DFT results

compound & symmetry & case & theory & remark & result & measured \\
\hline
TiN & Fm-3m & cleavage through a sheet of Mn on Ti sites in the (100) plane, 2.79 Mn per nm² or 1 per 4 primitive cells of the plane, neutral cell, cut between atomic planes 2.12 Å apart, with Ti and N outermost on both sides, with Mn on the relaxed surface after cleaving & r2SCAN & - & WF (of the face with Mn) 2.86 eV & - \\
Ga-substituted Al(111) with 25% Ga in the first atomic layer & - & - & PBEsol & the added element's arrangement is assumed & WF 4.11 eV & - \\
molybdenum & Im$\bar{3}$m, no. 229 & (100) cleavage with Nb replacing Mo atoms at the fracture plane, Nb at the cleaved surface after relaxation, Nb areal density 2.52 nm⁻², i.e. 1 per 4 in-plane primitive cells, uncharged cell, interlayer spacing 1.58 Å at the cut & r2SCAN & may be of another magnetic state; r2SCAN probably overstates the clean faces' magnetism & WF (of the face with Nb) 3.90 eV & - \\
tungsten(100) surface & Im$\bar{3}$m, no. 229 & assuming the surface does not reconstruct & RPBE on rescaled PBEsol geometries & not checked against measurements & WF 3.95 eV & work function 4.5 eV ((100) face) \\
S/Pt(111) adsorption system (θ_S = 1/4 ML) & - & - & RPBE & the added element's arrangement is assumed & WF 4.98 eV & - \\
magnesium(01$\bar{1}$2) surface & P6$_{3}$/mmc, no. 194 & 16.9 Å thick slab, relaxed (1×1) surface, cleaved between atomic layers 0.63 Å apart & r2SCAN & - & WF 3.72 eV & Mg (phase not stated): work function 3.66 eV (relatively uncertain value, photoemission) \\
Mn-substituted Ta(110) with 25% Mn in the first atomic layer & - & - & RPBE & the clean slab's structure differs between functionals; the added element's arrangement is assumed & WF 4.35 eV & - \\
Rh & Fm-3m & cleavage through a sheet of Os on Rh sites in the (111) plane, 4.0 Os per nm² or 1 per 4 primitive cells of the plane, neutral cell, cut between atomic planes 2.19 Å apart, with Os on the relaxed surface after cleaving & r2SCAN & r2SCAN probably overstates the clean faces' magnetism & WF (of the face with Os) 5.24 eV & - \\
cobalt(557) surface & Fm$\bar{3}$m, no. 225 & miscut from (111), without reconstruction & r2SCAN+rVV10 on rescaled PBEsol geometries & not checked against measurements & WF 4.93 eV & Co (fcc, Fm-3m): work function 5 eV \\
molybdenum disilicide & I4/mmm, no. 139 & (001) cleavage with Ir replacing Mo atoms at the fracture plane, C11b structure, Ir sheet of 2.44 nm⁻² or 1 per 4 primitive surface cells, uncharged cell, fracture plane between atomic layers spaced 1.33 Å, Si outermost on each face, relaxed cleaved surface carrying the Ir & r2SCAN & - & WF (of the face with Ir) 5.08 eV & - \\
CoSi2 & - & (597) surface, fluorite structure, unreconstructed, terrace ending in a whole Si-Co-Si layer, vicinal to (111), second lowest-energy edge termination in PBEsol at midway chemical potentials, whose least coordinated atom is Si with 5 neighbours, stoichiometric & LDA on rescaled PBEsol geometries & not checked against measurements & WF 5.11 eV & - \\
tantalum disilicide(0001) surface & P6$_{2}$22, no. 180 & 19.7 Å slab model of the C40 structure, cut across an interlayer gap of 2.19 Å, tantalum and silicon terminating both faces, geometry optimized in a (1×1) cell & r2SCAN & - & WF 4.22 eV & TaSi2 (P6222): work function 4.71 eV (298 K) \\
Au & Fm-3m & (110) surface, 16.0 Å slab, relaxed in the 1×1 cell, cut between atomic planes 1.46 Å apart & r2SCAN & - & WF 4.93 eV & work function 5.37 eV (fcc, (110) face) \\